First-principles data

Compound  Symmetry  System  expt.  Functional  Remark  Result
tetragonal CaTa2O6 (calcium metatantalate)  #136  -  CaTa2O6 (Pnma): volume = 12.41 Å³/atom (diffraction)  PBE  -  volume 12.7 Å³ per atom
Hf2TiNb2N5  Immm  +1.5% biaxial strain in the (010) plane  -  PBEsol  -  distance from titanium to the furthest atom in its first coordination sphere 2.187 Å; strain component in the direction normal to (010) -0.508 %
tetragonal In3PAs2  #119  -  -  LDA  doubtful  elastic stiffness constant C44 36.35 GPa; Voigt-Reuss-Hill Poisson ratio ν_VRH 0.313; H_V (empirical estimate) 4.146 GPa; polycrystalline longitudinal sound velocity 4.274 km s⁻¹; transverse sound velocity v_t of the polycrystalline aggregate 2.231 km s⁻¹; Debye temperature Θ_D from the average sound velocity 249.7 K
A15 trimolybdenum silicide  #223  -  -  PBEsol  doubtful  average DOS within approximately ±0.2 eV of the Fermi level 0.409 states/eV per atom
monoclinic In2Al8P5Sb5  #8  under uniaxial strain of +3% in the [010] direction  -  PBE  -  volume 26.5 Å³ per atom
monoclinic CoNi3GeSi3  #6  +2% biaxial strain parallel to (010)  -  r²SCAN+rVV10  -  average DOS within approximately ±0.2 eV of the Fermi level 0.283 states/eV per atom
tetragonal TiRu2Cu  #123  -  -  PBEsol  -  mass density 9.762 g/cm^3; mean nearest-neighbor separation 2.578 Å; cell length a 3.063 Å; lattice parameter c 5.683 Å; mean distance d_avg of the 8 nearest atoms from the Cu site 2.566 Å
CuNi2O3  Cmcm  -  -  MACE-MPA-0 (machine-learned potential)  doubtful: it relaxed to a cell whose proportions differ from the given one's by over 8%  volume 9.5 Å³ per atom
gamma-iron  -  -  bulk modulus = 127 GPa (fcc, zero-pressure value from linear pressure fit, synchrotron X-ray diffraction)  AM05  not the ground state; doubtful  K_0 322 GPa
tetragonal HfZrSe4  #119  -  -  PBE  -  K_0 42 GPa
monoclinic WMo3O12  #6  +4.5% biaxial strain parallel to (001)  -  rev-vdW-DF2  -  volume 13.1 Å³ per atom
PtNi3Al4  R3  +1% uniaxial strain along [0001]  -  r²SCAN+rVV10  -  average DOS within approximately ±0.2 eV of the Fermi level 0.241 states/eV per atom
trigonal HfSnS4  #164  +1.6% biaxial (0001) strain at constant perpendicular cell length  -  PBE+D3(BJ)  without LO-TO splitting  highest optical phonon frequency at Γ 344 cm^-1
tetragonal Al3PAs2  #119  under uniaxial strain of +1.5% in the [100] direction  -  PET-MAD-S 1.6+D3(BJ) (machine-learned potential)  -  E_strain 1.599 meV atom⁻¹; applied uniaxial stress (σ > 0 for tension) 1.598 GPa
cubic Mg3ZnO4  #221  at 10 GPa  -  PBEsol  -  volume 9.0 Å³ per atom
tetragonal Cu2MgSnS4 (copper magnesium tin sulfide)  #82  +3% biaxial (001) strain at constant perpendicular cell length  Cu2MgSnS4 (I-4): band gap = 1.55 eV (film, optical absorption)  PBE  doubtful: the gap is so narrow that the bands may be crossed or inverted  computed lowest direct band-gap energy E_dir 0.107 eV
orthorhombic NaZnHBr2  #47  at 5 GPa  -  LDA  -  volume 16.8 Å³ per atom
hexagonal KZn4AsO3  #187  -  -  MACE-MPA-0 (machine-learned potential)  -  volume 17.3 Å³ per atom
wurtzite indium(III) antimonide  -  -  InSb (F-43m): volume = 34.12 Å³/atom (diffraction)  SevenNet-l3i5 (machine-learned potential)  -  volume 36.6 Å³ per atom
monoclinic Sn2Sb2O7  #14  -  -  PBE  -  m_e* 1.47 m_0
tetragonal PbIn  #119  -  -  PBE  -  volume 30.8 Å³ per atom
scheelite-type strontium tungstate  -  -  -  r2SCAN  -  computed lowest direct band-gap energy E_dir 4.873 eV
trigonal Ti2S  #164  -  Ti2S (Pnnm): density = 4.8 g/cm³  PBEsol  -  mass density 4.510 g/cm^3; mean nearest-neighbor separation 2.380 Å; cell length a 3.268 Å; lattice parameter c 5.087 Å; mean distance d_avg of the 6 nearest atoms from the S site 2.380 Å
monoclinic HfTiSi2  #11  under uniaxial strain of -0.8% in the [001] direction  -  MACE-MPA-0 (machine-learned potential)  -  E_strain 0.497 meV atom⁻¹; applied uniaxial stress (σ > 0 for tension) -1.239 GPa
orthorhombic Mg2SnSe3  #71  at the lattice parameters of Mg2SnS3  -  PBEsol  doubtful  average high-frequency dielectric constant 16.50; directionally averaged long-wavelength refractive index 4.062
Ga4TeSeS2  -  ultrathin sheet  -  r2SCAN  doubtful  EA 3.63 eV
tetragonal CaRuO3 (calcium ruthenium trioxide)  #140  at the lattice parameters of SrRuO3  -  PBEsol  -  average DOS within approximately ±0.2 eV of the Fermi level 0.633 states/eV per atom; spin polarization around the Fermi energy -30.63 %; maximum local spin moment 0.918 Bohr magnetons
tetragonal Sc2YN3  #139  at the lattice parameters of Sc2InN3  -  PET-OMat-S (machine-learned potential)  -  VRH shear modulus G 152.1 GPa; Hill-averaged Young's modulus 368.7 GPa; elastic stiffness constant C11 425.6 GPa; elastic stiffness constant C12 130.2 GPa; elastic stiffness constant C13 100.5 GPa; elastic stiffness constant C33 409.8 GPa
rhombohedral Ga3AlN4  #166  -0.75% biaxial strain parallel to (0001)  -  PBE  -  cell length a 2.962 Å; lattice parameter c 29.33 Å; mass density 6.529 g/cm^3; mean nearest-neighbor separation 2.093 Å; shortest Al nearest-neighbour distance 2.061 Å; distance from aluminum to the furthest atom in its first coordination sphere 2.061 Å
NbTiN2  R3m  on the lattice of HfTiN2  -  PBEsol  -  mean nearest-neighbor separation 2.020 Å; mean distance d_avg of the 4 nearest atoms from the Nb site 2.070 Å
orthorhombic PtNiGeSi  #31  -  -  WC  -  average DOS within approximately ±0.2 eV of the Fermi level 0.261 states/eV per atom
alpha-beryllia  -  under uniaxial strain of +1.5% in the [0001] direction  -  SevenNet-l3i5 (machine-learned potential)  -  E_strain 2.106 meV atom⁻¹; applied uniaxial stress (σ > 0 for tension) 6.403 GPa